Computed values

Ir<sub>2</sub>Nb [P6<sub>4</sub>22], pressure: 4.5 GPa by MACE-MPA-0 (machine-learned potential) → volume 15.7 Å³ per atom
AgTmGe [P-62m], ε<sub>biax</sub> = -1.5% in the (0001) plane by LDA → lattice constant a 6.800 Å, lattice constant c 4.246 Å, density 10.24 g/cm³, mean distance to the nearest neighbour 2.720 Å, shortest distance from Ge to its first shell of neighbours 2.624 Å, longest distance from Ge to its first shell of neighbours 2.936 Å; vs observed: unstrained AgTmGe (P-62m): a = 7.056, c = 4.145 Å (powder X-ray diffraction at room temperature)
WVN2 [P-3m1] by SCAN → density of states within about 0.2 eV of the Fermi level 0.495 states/eV per atom, mean Fermi velocity 4.951 10⁵ m/s
PZT 50/50 (Pb<sub>2</sub>ZrTiO<sub>6</sub>) [P4mm] by r2SCAN+rVV10 → volume 13.5 Å³ per atom
Hg<sub>2</sub>SSe [P3m1], ε<sub>biax</sub> = -2% in the (0001) plane by PBE → strain normal to the (0001) plane 1.648 %
Cu<sub>3</sub>Pt<sub>2</sub> [R-3m] by PBE → volume 13.6 Å³ per atom
InAlN<sub>2</sub> [Pm], Pm-ordered, unlike-pair fraction 56% by PBE (remark: doubtful: it includes the strain energy of another functional's geometry) → energy relative to the Pm order with 44% unlike pairs -15.78 meV/atom
cubic lead zirconate by PBE (remark: doubtful) → hole mass (harmonic mean over directions) 1.638 m_e
AlInNSb [P3m1] by PBE+D3(BJ) → bulk modulus 69 GPa
SbI<sub>3</sub>Cl<sub>8</sub> [P-1], under uniaxial strain of -0.5% in the [100] direction by PBE+D3(BJ) → calculated smallest direct gap 0.939 eV
CSi5 [Imm2] by MACE-MPA-0 (machine-learned potential) (remark: doubtful: it relaxed to a cell whose proportions differ from the given one's by over 8%) → volume 16.3 Å³ per atom
CuGeAl2Te5 [P3m1] by rev-vdW-DF2 → lattice constant a 4.011 Å, lattice constant c 16.42 Å, density 6.011 g/cm³, mean distance to the nearest neighbour 2.781 Å